DFT (LDA) predicts that Cd₅S₄Se in #82 (remark: doubtful: it includes the strain energy of another functional's geometry) has a ΔHf of -0.63 eV per atom. optB88-vdW gives a Cr atom occupying a Ta lattice site (Cr_Ta) (site 1 of 2) in 6R-tantalum diselenide in #160 (1 in 8) (remark: doubtful: it includes the strain energy of another functional's geometry) a ΔE_sub of 0.81 eV. DFT (LDA) predicts that the In₃Te (112̄0) surface in #166 (8.2 Å film) has a calculated band gap Eg of 0.00 eV. DFT (PBEsol) gives the BaPdAs (112̄0) surface in #187 (8.6 Å film) a DOS near EF (about ±0.2 eV) of 0.780 states/eV per atom. Experiment gives ZnSe (F-43m) an electron affinity of 4.1 eV. HSEsol predicts that the zinc selenide (001) surface in #136 (12.0 Å film) has an E_vac − E_CBM of 3.54 eV. vdW-DF3-opt1 gives the CoIn₆Bi₂ (101̄0) surface in #189 (20.7 Å film) (remark: doubtful) a DOS near EF (about ±0.2 eV) of 0.544 states/eV per atom. r2SCAN+rVV10 predicts that a Cd atom occupying an Al lattice site (Cd_Al) in Y₃AlO₆ in #36 (1 in 4) has a total spin moment ms of the cell of 1 μ_B and a maximum atom-resolved spin moment of 0.503 μ_B. DFT (r2SCAN) predicts that an In atom occupying a Pd lattice site (In_Pd) in CuPt-type PdAg (1 in 16) (remark: doubtful) has a DOS near EF (about ±0.4 eV) of 0.415 states/eV per atom. DFT (r2SCAN) predicts that a Ti atom occupying a Zr lattice site (Ti_Zr) in Zr₂Rh₂Au in #127 (1 in 12) has a unit-cell edge length a of 7.394 Å, a c of 3.245 Å, an average distance from the dopant site to its 6 nearest neighbors of 2.623 Å and a per-atom volume change ΔV/V0 of -1.037 %. DFT (PBEsol) gives a neutral interstitial C atom (Cᵢ) in WPd₁₂ in #204 (26-atom cell) a DOS near EF (about ±0.4 eV) of 0.930 states/eV per atom. DFT (LDA) gives the NaCNS (110) surface in #62 (9.6 Å film) a VBM depth below vacuum of 5.24 eV. As measured, SrHfO3 (Pnma) has a band gap of 6.1 eV (film, spectroscopic ellipsometry). rev-vdW-DF2 predicts that a Ba atom occupying a Sr lattice site (Ba_Sr) in strontium hafnate in #62 (1 in 8) has a calculated largest energy gap near the Fermi level of 4.112 eV and a calculated energy of the lowest unoccupied state relative to the highest occupied state of 4.112 eV. DFT (PBEsol) gives Na substituting for Mn in D019 Mn3Ga in P63/mmc (1 in 18) (remark: not the ground state; doubtful) a DOS near EF (about ±0.4 eV) of 1.064 states/eV per atom, a near-EF spin polarization of 0.95 %, a total spin moment ms of the cell of 13.79 μ_B and a maximum atom-resolved spin moment of 2.263 μ_B. HISS gives a neutral Y-on-Pd antisite defect (Y_Pd) (site 3 of 4) in YTi₂Pd₉ in #123 (24-atom cell) a DOS near EF (about ±0.4 eV) of 0.328 states/eV per atom. r2SCAN+D3(BJ)-ATM predicts that the β-zirconium monosilicide (100) surface in #63 (7.5 Å film) has a work function Φ of 4.00 eV. hybrid DFT (HSE06) predicts that the Zr₂Ti₃N₅ (010) surface in #71 (6.6 Å film) (remark: doubtful: it includes the strain energy of another functional's geometry) has a surface energy per unit area of 1.39 J m⁻². DFT (PBEsol) predicts that the Sc₃Sn (111) surface in #221 (10.3 Å film) has a nearest-neighbor distance averaged over all atoms of 3.124 Å, a slab thickness between the outermost nuclei of 7.729 Å and a shortest interatomic contact of 3.118 Å. DFT (LDA) gives S substituting for P in La8As3P3N in R-3m (1 in 6) (remark: doubtful: it includes the strain energy of another functional's geometry) a ΔE_sub of -1.70 eV. vdW-DF2 predicts that a neutral La vacancy (16-fold site) in La5Ru3Al2 in I213 (40-atom cell, from the pure elements) (remark: doubtful: it includes the strain energy of another functional's geometry) has an energy of formation of 1.83 eV. PET-MAD-S 1.6 (machine-learned potential) predicts that the Sr₂TeBr₂ (112̄0) surface in #164 (4.7 Å film) has a surface energy per unit area of 0.40 J m⁻². rVV10 predicts that arsenic telluride in #2 has a unit-cell edge length a of 4.156 Å, a cell length b of 4.159 Å and a c of 10.19 Å. DFT (r2SCAN) gives Ti₃MoCo₂SiGe₂ in #6 a ΔHf of -0.58 eV per atom. Experiment gives Sr2Nb2O7 (layered perovskite, Cmc21) a band gap of 4.0 eV. HSE03 predicts that strontium pyroniobate in #12 has a calculated band gap Eg of 5.41 eV. Measurements on Co3TeO6 (R3) find an ordered moment of 2.87 μB (for Co, 1.5 K, neutron powder diffraction). HSE12s gives tricobalt tellurate in #146 (remark: not the ground state) a maximum atom-resolved spin moment of 2.725 μ_B.